Simulation summary

Formula  Symmetry  System  experimental value  Method  Remark  Highest Γ-point phonon frequency [cm⁻¹]
HfPt₂Se₃Te₃  P3m1, trigonal  -  -  rVV10  without LO-TO splitting  205
Lu₂Cu₂S₂TeSe  Cm, monoclinic  -  -  HSE06  without LO-TO splitting  264
CsSiSe3  P-1  -  -  HSE06  without LO-TO splitting  497
InGa₂AlSb₄  P-42m, tetragonal  -1% biaxial strain in the (001) plane  -  optB88-vdW  without LO-TO splitting  293
CrMoPt₈  P4/m, tetragonal  -  -  r2SCAN  without LO-TO splitting  206
MgY₂Al  Fm-3m, cubic  -  -  PBEsol  without LO-TO splitting  240
Hf₂SSe₂Te  P3m1, trigonal  +1.5% uniaxial strain along [11-20]  -  r2SCAN+D3(BJ)  without LO-TO splitting  292
AgTeF₆  Fm-3m, cubic  +2.4% biaxial strain in the (111) plane, other dimensions held  -  PBEsol  without LO-TO splitting  437
Rh₅Ni  P4/mmm, tetragonal  +2% uniaxial strain along [001]  -  MACE-MPA-0 (machine-learned potential)  without LO-TO splitting  213
Cd₄Zn₃S₆Se  R3m, rhombohedral  at 2 GPa  -  r2SCAN  without LO-TO splitting  347
RbAlPH  P6₃mc, hexagonal  -1.5% biaxial strain in the (0001) plane  -  B3LYP+SOC  without LO-TO splitting  1681
GaAl₄P₅  Imm2, orthorhombic  -  -  PET-MAD-S 1.6 (machine-learned potential)  without LO-TO splitting  451
chalcopyrite AuInTe₂  -  -  -  PBEsol  without LO-TO splitting  165
KNa₂Hg₃SbP  R3m, rhombohedral  -  -  PBEsol  without LO-TO splitting  268
BBr3  P63/m  at 3 GPa  -  PET-OMAD-S+D3(BJ) (machine-learned potential)  without LO-TO splitting  804
La2Cu  I4/mcm  -  -  PET-OMat-S (machine-learned potential)  without LO-TO splitting  119
GaAl₃P₃Sb  Cm, monoclinic  -  -  HISS  without LO-TO splitting  437
CaHfN2  R-3m  -  -  PBEsol  without LO-TO splitting  619
Hf₃W₃Ge₂Si  P-62m, hexagonal  -  -  PBEsol  without LO-TO splitting  441
Au₂Ag₃  R-3m, rhombohedral  on the lattice of Ni2Ag3  -  HSE06  without LO-TO splitting  217
FePt2Rh  I-4m2  at 4 GPa  -  PBEsol  without LO-TO splitting  214
BaAgSeF  P4/nmm, tetragonal  -  -  LDA  without LO-TO splitting  276
anti-NiAs-type NbN  -  -0.8% uniaxial strain along [0001]  -  HSE06  without LO-TO splitting  702
Zn₄O₃S  I-42m, tetragonal  at 12 GPa  -  r2SCAN  without LO-TO splitting  568
Zr₂S₃Te  Pm, monoclinic  -  -  rVV10  without LO-TO splitting  302
CuZr₂  C2/m, monoclinic  at 5 GPa  -  PBEsol  without LO-TO splitting  257
CuIn₂  R-3m, rhombohedral  -  -  r2SCAN  without LO-TO splitting  161
Li₄AgCl₅  R3m, rhombohedral  +2% uniaxial strain along [1-100], other dimensions held  -  PBEsol  without LO-TO splitting  408
LiHSe  Cc, monoclinic  +1.6% uniaxial strain along [001], other dimensions held  -  r2SCAN  without LO-TO splitting  2362
Li₂MgSiSe₃S  P1, triclinic  -  -  PBEsol  without LO-TO splitting  480
Ba₄TeSe₃  R-3m, rhombohedral  -  -  PBEsol  without LO-TO splitting  156
GeBi2Te4  R-3m  -1.5% uniaxial strain along [0001]  unstrained GeBi2Te4 (R-3m): highest zone-centre phonon 159.8 cm⁻¹ (single crystal, 4 K, Raman scattering)  rVV10  without LO-TO splitting  139